DFT results

We ran r2SCAN on tetragonal SrN2 (I4/mmm, No. 139) and found that its bulk elastic modulus is 75 GPa. Measurements on it find a bulk modulus of 78 GPa (298 K, synchrotron powder XRD in a diamond-anvil cell).